DFT results

Q: What does HSE06+BSE give for rock-salt CaO [Fm-3m] (-0.8% uniaxial strain along [110])?
A: The binding energy of the lowest direct exciton is 0.471 eV, the energy of the lowest bright exciton is 5.182 eV and the refractive index at 589 nm with excitons is 2.018.
Measurements on unstrained CaO (Fm-3m) find a refractive index of 1.83 (at 589.3 nm, 293 K).

Task: estimate the r2SCAN+D3(BJ) result for In2Ga3P2As3 [R3m] (remark: doubtful: it includes the strain energy of another functional's geometry).
Answer: formation energy -0.4 eV/atom

Q: What does GGA-PBEsol give for tetragonal cadmium arsenide CdAs2 [No. 98] ((001) biaxial strain, ε = -1%)?
A: The lattice constant a is 7.880 Å, the lattice constant c is 4.711 Å, the density is 5.955 g/cm³, the mean distance to the nearest neighbour is 2.530 Å, the shortest distance from As to its first shell of neighbours is 2.453 Å and the longest distance from As to its first shell of neighbours is 2.684 Å.
Experiment gives unstrained CdAs2 (I4122) a = 7.954, c = 4.678 Å. Experiment gives unstrained CdAs2 (tetragonal, I4122) a density of 5.8 g/cm³.

Task: estimate the PET-OMAD-S (machine-learned potential) result for tetragonal intermetallic OsGa3 [No. 136] (pressure: 9 GPa).
Answer: volume 17 Å³/atom

Task: estimate the HSE06 hybrid DFT result for orthorhombic intermetallic Ti3ZnAl2 [No. 65].
Answer: bulk modulus 118 GPa

Task: estimate the GW (G₀W₀@HSE06) result for Cu2In2SO3 [Cm].
Answer: theoretical smallest direct gap 2.124 eV

Q: What does HSE06+D3 give for orthorhombic SiS2 (-0.5% [100] uniaxial strain)?
A: The longest distance from S to its first shell of neighbours is 2.125 Å and the mean transverse strain is 0.137 %.

Task: estimate the OFR2 result for tetragonal iron nickel mercury nitride FeNi2HgN [No. 123].
Answer: density of states within about 0.2 eV of the Fermi level 0.513 states/eV per atom, spin polarisation near the Fermi level -20.29 % and largest spin moment on one atom 2.382 μB